Computed values

[PBEsol] BaGaSiF (space group P4/nmm): GH = 18.02 GPa, Hill Young's modulus EH = 48.37 GPa, single-crystal elastic constant C11 = 80.30 GPa, single-crystal elastic constant C12 = 53.06 GPa, single-crystal elastic constant C13 = 34.37 GPa, single-crystal elastic constant C33 = 64.31 GPa
[HSE06] Sr2Li2HfSe5 (space group C2/m, monoclinic): formation energy per atom = -1.8 eV/atom
[N12] SrO (space group P63/mmc), started as wurtzite: calculated Eg^dir = 2.755 eV; vs experimental value: SrO (Fm-3m): smallest direct gap = 5.79 eV (at X, at an unstated temperature, by optical measurements, on a single crystal)
[PBEsol] Mg2Bi2O7 (space group C2/m, monoclinic) (remark: doubtful): reciprocal of the direction-averaged inverse hole effective mass = 1.475 m_e
[optB88-vdW] HfZrInGa (space group P4mm): density of states N(E) averaged over approximately EF ± 0.2 eV = 0.682 states/eV per atom, average Fermi velocity = 4.200 10⁵ m/s
[PBEsol] SrAg2Ga (space group R-3m): density of states N(E) averaged over approximately EF ± 0.2 eV = 0.495 states/eV per atom, average Fermi velocity = 6.826 10⁵ m/s
[rVV10] Pt3SSe2Te3 (space group P3m1, trigonal): calculated Eg = 0.0 eV
[r2SCAN] RuCu8 (space group I4/mmm, tetragonal): density of states N(E) averaged over approximately EF ± 0.2 eV = 0.644 states/eV per atom